Simulation summary

At the optB88-vdW level, tetragonal lead(II) titanate (P4mm, #99) ((110) plane strained biaxially by +2%) shows a volume per atom of 13.4 Å³/atom. Experimentally, unstrained PbTiO3 (P4mm) has a volume of 12.68 Å³/atom (298 K, diffraction).

According to SevenNet-l3i5 (machine-learned potential), Na4MgTe2Cl2 (I4/mmm, #139) (uniaxially strained by -1.5% along [110]) has a volume per atom of 25.9 Å³/atom.